DFT results

| compound | symmetry | system | observed | method | calculated band gap [eV] |
|---|---|---|---|---|---|
| YLiSi | P-62m | (10-10) surface, 18.0 Å film | - | GGA-PBEsol | 0.00 |
| TiCrC2 | #166 | - | - | GGA-PBE | 0.00 |
| MnIrSi | #62 | (010) facet, d_slab = 3.9 Å | - | GGA-PBE | 0.00 |
| Ge2SSe | #26 | - | Ge2SSe (alloy, Pnma): band gap = 1.38 eV (polarised absorption and photoreflectance) | rev-vdW-DF2 | 0.91 |